{"formula": "Al3CdPd2", "sg": "Fmm2", "xc": "PBEsol", "cell volume per atom [Å^3/atom]": 16.7}
{"formula": "BaSrScTaO6", "sg": "F-43m", "xc": "MACE-MPA-0 (machine-learned potential)", "cell volume per atom [Å^3/atom]": 14.0}
{"formula": "hcp elemental iron", "case": "+1.5% (10-10) biaxial strain", "measured": "unstrained Fe (Im-3m): volume = 11.73 Å³/atom (diffraction)", "xc": "SevenNet-0 (machine-learned potential)", "cell volume per atom [Å^3/atom]": 10.4}
{"formula": "WMoO6", "sg": "P4/nmm", "case": "P4/nmm order with 33% unlike pairs", "xc": "PBEsol", "cell volume per atom [Å^3/atom]": 13.9}
{"formula": "EuCo2Al9", "sg": "P6/mmm", "case": "at 10 GPa", "measured": "EuCo2Al9 (P6/mmm) at ambient pressure: volume = 17.40 Å³/atom (293 K, diffraction)", "xc": "PBE", "cell volume per atom [Å^3/atom]": 15.8}
{"formula": "AgO", "sg": "P42/mmc", "case": "+1.6% biaxial strain in the (001) plane", "measured": "unstrained AgO (C2/c): volume = 13.33 Å³/atom (diffraction)", "xc": "PET-OMAD-S (machine-learned potential)", "cell volume per atom [Å^3/atom]": 14.4}
{"formula": "Ni3Pt2", "sg": "I4/mmm", "xc": "PBE", "cell volume per atom [Å^3/atom]": 12.9}
{"formula": "InScN2", "sg": "P4/mmm", "xc": "PW91", "cell volume per atom [Å^3/atom]": 12.3}
{"formula": "RbAgCuBr4", "sg": "I-4m2", "xc": "PBEsol", "cell volume per atom [Å^3/atom]": 34.0}
{"formula": "beta-trigermanium tetranitride", "sg": "P6_3/m", "case": "-0.8% uniaxial deformation along [0001]", "xc": "r2SCAN", "cell volume per atom [Å^3/atom]": 12.3}
{"formula": "Mo2WZr3N6", "sg": "P3m1", "case": "at 15 GPa", "xc": "r2SCAN", "cell volume per atom [Å^3/atom]": 10.7}
{"formula": "CeYCo4Si4", "sg": "C2/m", "case": "-2% biaxial strain in the (001) plane", "xc": "PBE", "cell volume per atom [Å^3/atom]": 14.6}